Calculated properties

1. B2 CoFe (Pm3̄m, No. 221): DFT-LDA volume 10.6 Å³/atom; vs measured: volume 11.66 Å³/atom (diffraction)
2. germanium-IV: PBE+D3(BJ) density of states within about 0.2 eV of the Fermi level 0.173 states/eV per atom
3. aluminium trichloride (AlCl₃), free-standing 2D crystal, both in-plane lattice constants changed by -1%: DFT (PBEsol) mean electron effective mass 1.25 m_e
4. ReS₄V, free-standing 2D crystal, both in-plane lattice constants changed by +1%: LDA (VWN) mean electron effective mass 0.51 m_e
5. In₂NiO₄ (C2, No. 5): PBE+U formation energy -1.67 eV/atom
6. rock-salt CsCl (Fm-3m), +1% uniaxial strain along [110]: DFT (PBEsol) (remark: without LO-TO splitting) highest zone-center phonon frequency 98 cm-1; vs measured: CsCl (Pm-3m): highest zone-centre phonon 101 cm⁻¹ (film, far-infrared transmission)
7. Re2VS4Se2, sheet: DFT (PBEsol) mean distance to the nearest neighbour 2.372 Å, height between the outermost atoms 3.221 Å, lattice constant a 3.130 Å, lattice constant b 16.66 Å, mean distance from the Re site to its 6 nearest neighbours 2.411 Å
8. copper(I) tetrathiophosphate (Cu₃PS₄) (Pc, No. 7): DFT (PBEsol) formation energy -0.20 eV/atom
9. ZnSn3O4 (P4mm): DFT-LDA calculated smallest direct gap 1.645 eV
10. CoSb₂Sn (R3m, No. 160): PET-OMat-S (machine-learned potential) bulk modulus 48 GPa
11. NbAs (Fm-3m): rSCAN density of states within about 0.2 eV of the Fermi level 0.824 states/eV per atom
12. Pd2Ga (P-62m): PET-OMat-S (machine-learned potential) (remark: without LO-TO splitting) highest zone-center phonon frequency 215 cm-1
13. SnSi7C8 (P3m1), +2.4% biaxial strain in the (0001) plane: r2SCAN+SOC mean electron effective mass 0.38 m_e
14. BaHfO₆SrTi (P4/mmm, No. 123): DFT (PBEsol) formation energy -3.31 eV/atom
15. Ni₂O₄Zn spinel: DFT (PBEsol) largest spin moment on one atom 0.748 μB
16. Co₄NiSi₁₀ (C2/m, No. 12), -1.2% axial strain in the [010] direction: optB88-vdW density of states within about 0.4 eV of the Fermi level 0.300 states/eV per atom, energy relative to the unstrained cell 1.102 meV/atom, uniaxial stress, positive in tension -2.253 GPa
17. O₄Pb₃Zn (Cm, No. 8): DFT (PBE) (remark: doubtful: it includes the strain energy of another functional's geometry) formation energy -1.00 eV/atom
18. BiSbSnTe₄ (R3m, No. 160): rVV10 lattice constant a 4.475 Å, lattice constant c 42.10 Å, density 6.550 g/cm³, mean distance to the nearest neighbour 3.143 Å
19. NbW (Cmmm, No. 65), lattice parameters set to WMo values: DFT (PBE) mean distance to the nearest neighbour 2.746 Å, mean distance from the Nb site to its 8 nearest neighbours 2.746 Å
20. B₃MgO₇V (Cmme, No. 67): PBE+U lattice constant a 7.867 Å, lattice constant b 11.86 Å, lattice constant c 4.550 Å
21. Ca2HgGa2O6 (R-3m): PBE+D3 mean electron effective mass 0.23 m_e
22. Hf2ZrTiN4 (Cm), -1.6% biaxial strain in the (001) plane: DFT (PBE) volume 11.1 Å³/atom
23. Mg5ZnO6 (P31m), at 15 GPa: optB88-vdW calculated band gap 2.49 eV
24. MnS₅Zn₄ (P3m1, No. 156), ordered, space group P3m1, 20% unlike pairs: SevenNet-0 (machine-learned potential) volume 20.6 Å³/atom
25. zinc monoxide (ZnO): DFT (PBEsol) lattice constant a 3.231 Å, lattice constant c 5.216 Å, density 5.730 g/cm³, mean distance to the nearest neighbour 1.970 Å; vs measured: a = 3.249, c = 5.207 Å (wurtzite, 300 K), density 5.61 g/cm³ (bulk)
26. L12 Ag₃Au: EAM (force field) lowest optical phonon at the zone centre (negative if imaginary) 98.61 cm⁻¹
27. lithium metahafnate (Li₂HfO₃) (C2/m, No. 12): DFT (PBE) volume 10.9 Å³/atom
28. Chevrel-phase Mo₆S₈Tl: vdW-DF-cx calculated band gap 0.00 eV; vs measured: band gap 0 eV (Mo6PbS8 type, a metal, no gap)
29. ZrMn6Al3As3 (P-6m2), +3% biaxial strain in the (0001) plane: DFT (PBEsol) net magnetic moment 0.92 μB/atom
30. ordered GeS₀.₅Se₀.₅ (R3̄m, No. 166): DFT (PBEsol) shear modulus (Hill average) 50.97 GPa, Young's modulus (Hill average) 122.6 GPa, elastic constant C11 132.7 GPa, elastic constant C12 28.10 GPa, elastic constant C13 45.90 GPa, elastic constant C33 113.2 GPa
31. α-tin(II) oxide: r2SCAN+D3(BJ) density 6.492 g/cm³, mean distance to the nearest neighbour 2.221 Å, lattice constant a 3.801 Å, lattice constant c 4.770 Å, mean distance from the Sn site to its 4 nearest neighbours 2.221 Å; vs measured: density 6.3 g/cm³, a = 3.79, c = 4.83 Å (romarchite)
32. La2AlRuO6 (R-3): SevenNet-0 (machine-learned potential) lowest optical phonon at the zone centre (negative if imaginary) 81.98 cm⁻¹